We ran r²SCAN on VIrGe (Pnma, orthorhombic) (spin-restricted) and found that its formation energy is -0.34 eV atom⁻¹.
When Tl3PS4 (K3PS4 type, Pnma) is measured, the density is 6.04 g/cm³ (X-ray density, X-ray diffraction). We ran rev-vdW-DF2 on Tl₃PS₄ (I-43m, cubic) and found that its theoretical density is 5.86 g/cm³ and its energy above the convex hull of competing phases is 51 meV per atom.
When CsCaPO₄ (R3, rhombohedral) is calculated with a hybrid's calculation of manganese's light (HSE06 ΔSCF on r²SCAN+U's structure, scaled to measurement), the Eem(Mn²⁺) is 2.48 eV.
We ran PBEsol on Si: the Si(001) surface with 1 P and 1 H added, and 3 Si removed, structure d0af3b and found that its energy relative to the starting structure is -0.15 eV.
When Ni₂ZnGe₂ (P-3m1, trigonal) is calculated with r²SCAN, the net magnetization is 0.00 μB per atom.
When OV⁰ with C at a back site in 3C-SiC strained by (−1%, −1%, 0%) is calculated with r²SCAN with broken-symmetry determinants, the ES − ET is 0.12 eV.
We ran PBEsol on Ga₃InSb₄ (ε = +1.2%) and found that its formation enthalpy from the binaries is 13.3 meV per atom.
We ran r²SCAN+rVV10 on Zr2Ta3Si4 (P21/c) and found that its average volume per atom is 16.4 A^3/atom.